Compound	Space group	System	experiment	Functional	Remark	Result
MgAl2Te4	I-4	(100) surface	-	r²SCAN+rVV10	-	ionization energy 5.65 eV
Rh7Ir2	P-31m	(2-1-11) surface	-	r²SCAN+rVV10	-	work function 5.34 eV
Sr2PbO4	Pbam	-	-	r2SCAN meta-GGA	-	density 6.75 g/cm³; energy above competing phases -41 meV/atom; cohesive energy 4.81 eV/atom
LuMoO₄	P1̄, No. 2	temperature: 300	-	Boltzmann equation in r²SCAN	-	mean lattice thermal conductivity in r2SCAN at 300 K 7.76 W/(m K); lattice thermal conductivity in its worst direction at 300 K by the Boltzmann equation in r2SCAN 5.57 W/(m K); ratio of the best direction's lattice thermal conductivity to the worst's at 300 K by the Boltzmann equation in r2SCAN 1.76; mean width of the phonons, as a share of their frequency, at 300 K by the Boltzmann equation in r2SCAN 1.60 %; share of the lattice thermal conductivity that is tunnelling between modes at 300 K by the Boltzmann equation in r2SCAN 3.18 %
Ni₅Ru₂	C2/c, No. 15	(312̄) face	-	r2SCAN meta-GGA	-	surface energy 2.31 J/m2
Mg₃MnSe₄	P4̄3m, No. 215	-	-	r²SCAN+rVV10, with HSE06's ε∞	-	static permittivity 6.9
SrB4O7	Pmn21	(010) surface	-	r²SCAN+rVV10	-	surface energy 1.13 J/m2
MnMoN₂	Pbcm, No. 57	(021) face	-	r2SCAN meta-GGA	perhaps lowered by a distortion	surface energy 2.21 J/m2
pyrochlore lutetium pyrogermanate	Fd3̄m, No. 227	-	-	HSE06 hybrid DFT	-	calculated band gap 5.29 eV
PrNi₂Sn₂	I4/mmm, No. 139	-	-	r2SCAN meta-GGA	-	energy of formation -0.50 eV/atom
ScCo2	Fd-3m	-	band gap = 0 eV (MgCu2 type, a metal, no gap)	r²SCAN+DMFT at 600 K with a fixed double counting	-	daylight transmittance of a metal's 10 nm film by DMFT 21 %; paramagnet's gap in DMFT's optics 0.0 eV; weight of the conductivity under 0.5 eV by DMFT, as a share of the bands' 102 %; absorption coefficient at 5000 nm by DMFT 27.8 per μm; reflectance at 5000 nm by DMFT 84 %; solar absorptance of a flat surface by DMFT 34.9 %
RaAg₂GeS₄	I222, No. 23	element: Ge	-	r²SCAN+rVV10, harmonic	-	root-mean-square displacement of Ge along one axis at 298 K by r2SCAN with dispersion forces 0.1016 Å
CaFeTeO₆	C2, No. 5	-	-	Boltzmann equation in r²SCAN	without scattering by spins	ratio of the best direction's lattice thermal conductivity to the worst's at 300 K by the Boltzmann equation in r2SCAN 2.03; lattice thermal conductivity in its worst direction at 300 K by the Boltzmann equation in r2SCAN 4.58 W/(m K); mean lattice thermal conductivity in r2SCAN at 300 K 7.65 W/(m K)
MgGeTeO6	P312	(0001) surface	-	r2SCAN meta-GGA	-	ionization energy 7.00 eV
CdMnGa₄Se₈	P4̄, No. 81	-	-	HSE06 hybrid DFT	-	calculated least direct gap 2.58 eV; calculated band gap with spin-orbit coupling 2.51 eV
tin niobate (SnNb₂O₆)	C2/c, No. 15	temperature: 300	-	HSE06 hybrid DFT	-	lattice thermal conductivity along c at 300 K by the Boltzmann equation in HSE06 2.31 W/(m K)
Sc₃TaRu₄	Im3̄m, No. 229	-	-	r2SCAN meta-GGA	-	net moment 0.00 μB/atom
Ca₃VN₃	Cmcm, No. 63	-	volume = 16.02 Å³/atom (diffraction)	r2SCAN meta-GGA	-	volume 15.8 Å³/atom
Zr3BiTe	P4/nmm	-	-	r²SCAN+rVV10	-	largest atomic moment 0.53 μB; magnetisation 0.00 T; size of the spin polarisation at Fermi level 0.00 %; lead of parallel spins over the best other order -14 meV per magnetic atom
SrLaFeRuO₆	Pc, No. 7	-	-	r2SCAN meta-GGA	-	bulk modulus 177 GPa
Ba₂Pd₃	Cmce, No. 64	-	-	r2SCAN meta-GGA	-	volume 25.5 Å³/atom
Ta₈Ru	R3̄, No. 148	(112̄3) face	-	r²SCAN+rVV10	-	work function 4.83 eV
A15 Nb₃Te	-	-	-	Ziman's formula (on r²SCAN's electron-phonon coupling, with PBEsol's spin-orbit correction)	-	rise of the phonon-limited resistivity with temperature at 300 K in r2SCAN, with any correction for spin-orbit coupling 0.366 % per K
Li2CaHfF8	I-4	-	-	r²SCAN+rVV10	-	net moment 0.00 μB/atom